Calculated properties

Within GW (G0W0 from PBE), Ti2N2O (Cmc21) (-3% uniaxial strain along [100]) is found to have a calculated smallest direct gap of 3.479 eV.
Within SCAN, Sr2TiFeO6 (Fm-3m) (-1.5% uniaxial strain along [110]) is found to have a calculated band gap E_g of 0.0 eV.
Within PET-OMat-S (machine-learned potential), MnCdSeTe (P3m1) is found to have a C44 of 2.65 GPa and a ν_VRH of 0.430.
NaCl-type gadolinium(III) nitride was studied in PET-OMat-S (machine-learned potential), where its cell volume per atom equals 16 Å3/atom. Measurements on it find a volume of 15.62 Å³/atom (diffraction).
LiCuAl2 (P-3m1) was studied in DFT (PBEsol) (remark: without LO-TO splitting), where its top zone-centre optical mode equals 423 cm^-1.
CsLaHf2O6 (P4/mmm) was studied in DFT (PBE) (remark: doubtful), where its hole effective mass (harmonic mean over directions) equals 1.642 mₑ.
Within revTPSS, SiSn (Cm) is found to have a cell volume per atom of 21 Å3/atom.
Hf2ZrCN2 (C2) (C2 order) was studied in DFT (PBEsol), where its density of electronic states g(E) within roughly 0.4 eV on either side of the Fermi level equals 0.250 states/eV per atom and its configurational energy (Imm2 ordering taken as zero) equals 1.235 meV per atom.
Within rev-vdW-DF2, Mo2Re2SSe7 (P3m1) (at 2 GPa) is found to have a density of electronic states g(E) within roughly 0.4 eV on either side of the Fermi level of 0.551 states/eV per atom.
Within LAK, orthorhombic NiGe (Pnma) (remark: doubtful: it includes the strain energy of another functional's geometry) is found to have an E_form of -0.1 eV per atom.
Within DFT (PBEsol), Ga3AlN4 (Cm) is found to have a length of lattice vector a of 11.66 angstrom, a b lattice parameter of 3.166 angstrom, a lattice parameter c of 5.480 angstrom, a density ρ of 5.435 g cm⁻³, a ⟨d_NN⟩ of 1.920 angstrom and a conventional unit-cell parameter β of 118.0 deg.
scheelite-type potassium tetraoxoruthenate(VII) (+4.5% biaxial strain in the (110) plane) was studied in SevenNet-0 (machine-learned potential), where its cell volume per atom equals 19 Å3/atom. As measured, unstrained KRuO4 (I41/a) has a volume of 17.03 Å³/atom (diffraction).
Within r2SCAN meta-GGA, CoZn2WO6 (R3) is found to have a magnetization M of 0.0 Bohr magnetons per atom.
WGePt (Amm2) was studied in DFT (PBE), where its density ρ equals 15.51 g cm⁻³.
Within mBJ, anatase-type zirconium(IV) oxide is found to have a calculated band gap E_g of 4.9 eV. Experiment gives ZrO2 (P21/c) a band gap of 5.5 eV.
Within SevenNet-l3i5 (machine-learned potential), MgZn2Se3 (Imm2) is found to have an arithmetic mean of the Voigt and Reuss shear moduli of 17.24 GPa, a modulus of elasticity (Hill average) of 46.48 GPa, a ν_VRH of 0.348, a polycrystalline P-wave velocity of 4.110 km/s, an isotropic aggregate V_S of 1.984 km/s and an elastic Debye temperature θ_D of 227.8 K.
Within DFT (PBE), a two-dimensional crystal of WMoO6 (+1% uniaxial strain in its plane, at right angles to a shortest lattice vector) (remark: doubtful) is found to have an electron affinity (EA) of 7.4 eV.
Al2PN (R3m) was studied in DFT (PBE), where its bulk modulus B_0 equals 111 GPa.
YAl2P (P6222) was studied in DFT (PBE), where its density ρ equals 3.474 g cm⁻³, its ⟨d_NN⟩ equals 2.566 angstrom, its length of lattice vector a equals 5.699 angstrom, its lattice parameter c equals 8.864 angstrom and its mean distance between the yttrium site and the 12 closest atoms equals 3.273 angstrom.
In2GaAlN4 (Aem2) was studied in GFN1-xTB (tight binding), where its configurational energy (I-4 ordering taken as zero) equals 8.064 meV per atom.
Within DFT-LDA, P2Te3 (Pnma) (-1% biaxial strain in the (100) plane) (remark: doubtful: the gap is so narrow that the bands may be crossed or inverted) is found to have a calculated smallest direct gap of 0.279 eV.
Within PBE0, InGa3Se4 (P3m1) is found to have a calculated band gap E_g of 2.1 eV.
Within DFT (PBE), bismuth scandium oxide (R3c) (on the lattice of BiFeO3) is found to have a ⟨d_NN⟩ of 2.094 angstrom and a mean distance between the scandium site and the 6 closest atoms of 2.080 angstrom.
Within DFT (PBEsol), Hg2TeS (P-4m2) (remark: without LO-TO splitting) is found to have a top zone-centre optical mode of 214 cm^-1.